{"formula": "hcp In(0001)", "sg": "P6_3/mmc", "case": "13.2 Å slab", "xc": "PBEsol", "calculated bandgap energy [eV]": 0.00, "observed": "bulk In (I4/mmm): band gap 0 eV (a metal, no gap)"}
{"formula": "C3GeSi3Sn", "sg": "P3m1", "case": "neutral Sn-on-Ge antisite defect, 32-atom supercell", "xc": "r2SCAN", "average nearest-neighbor outward relaxation at the defect site [angstrom]": 0.353, "largest displacement magnitude among host-lattice atoms [angstrom]": 0.470}
{"formula": "NiB", "sg": "Cmcm", "xc": "LDA", "remark": "doubtful: it includes the strain energy of another functional's geometry", "E_form [eV atom⁻¹]": -0.29, "observed": "formation enthalpy -46 kJ/mol (quoted from thermochemical reference data)"}
{"formula": "full-Heusler Co2CrSi(110)", "case": "6.0 Å slab", "xc": "PBE", "avg. NN distance r_NN [angstrom]": 2.373, "film thickness (nucleus to nucleus) [angstrom]": 4.214, "smallest interatomic separation [angstrom]": 2.300}
{"formula": "magnesium cadmium zinc oxide MgCdZnO3", "sg": "P3m1", "xc": "PBE", "bulk modulus B_0 [GPa]": 144}
{"formula": "Sb2SeS2", "case": "sheet", "xc": "MACE-MPA-0 (machine-learned potential)", "mixing enthalpy ΔH_mix with respect to Sb2Se3 and Sb2S3 in the same 2D structure [meV per atom]": 23.27}
{"formula": "Al2BAs3", "sg": "P3m1", "case": "neutral As-on-Al antisite (site 1 of 2), 24-atom cell", "xc": "r2SCAN", "calculated electronic gap between occupied and empty levels [eV]": 0.000}
{"formula": "ordered Mg0.5Cd0.25Zn0.25S", "sg": "Pm", "xc": "PBEsol", "static dielectric constant κ": 7.9}